DFT results

Within PBE, Ni2PtFe in #25 (-3% (001) biaxial strain) is found to have a maximum first-shell bond length around iron of 2.730 Å and an out-of-plane strain normal to (001) of 3.433 %. Within SCAN, NbTiO4 in #119 (+1.12% [100]/[001] shear strain) is found to have a magnetization M of 0.11 μ_B/atom. Within PBE, an isolated sheet of GeSSe is found to have an average nearest-neighbor distance of 2.494 Å, a geometric thickness (center to center of the outermost atoms) of 2.914 Å, an a-axis lattice constant of 3.538 Å and a mean distance d_avg of the 6 nearest atoms from the Ge site of 2.510 Å. Ag2BaO2 in #164 was studied in PBEsol, where its crystallographic density Dx equals 7.572 g cm⁻³, its average nearest-neighbor distance equals 2.496 Å, its a-axis lattice constant equals 3.906 Å, its cell parameter along the c axis equals 6.391 Å and its mean distance d_avg of the 4 nearest atoms from the O site equals 2.459 Å. B2 InPd (-3% [110] uniaxial strain) was studied in PBE, where its electronic density of states near the Fermi level (within about 0.2 eV) equals 0.384 states/eV per atom, its average Fermi velocity equals 9.578 10⁵ m/s, its E_strain equals 4.233 meV atom⁻¹ and its uniaxial tensile stress (negative in compression) equals -2.205 GPa. ZnCd3SSe3 in #160 was studied in rev-vdW-DF2, where its formation enthalpy equals -0.65 eV atom⁻¹. Al2TaScAs2 in #22 was studied in LDA, where its volume per atom equals 16.4 A^3/atom. ZnAl2O4 spinel was studied in PBE, where its volume per atom equals 9.8 A^3/atom. Measurements on ZnAl2O4 (Fd-3m) find a volume of 9.44 Å³/atom (diffraction). Within LDA, AlCl3 in C2/m (at 1 GPa) is found to have a CBM effective mass of 1.21 m_e. C11Si in Cm was studied in HSE06, where its calculated minimum direct band gap equals 3.574 eV. Within MACE-MPA-0 (machine-learned potential), low cristobalite (SiO2) is found to have a ΔE relative to Cmce of -7.94 meV atom⁻¹. fcc Ni (+0.8% (111) biaxial strain) was studied in PBEsol, where its electronic density of states near the Fermi level (within about 0.2 eV) equals 1.757 states/eV per atom, its average Fermi velocity equals 2.755 10⁵ m/s, its near-EF spin polarization equals -79.52 % and its largest on-site spin moment equals 0.632 μB. Experiment gives unstrained Ni (Fm-3m) an ordered moment of 0.62 μB (for Ni, neutron scattering).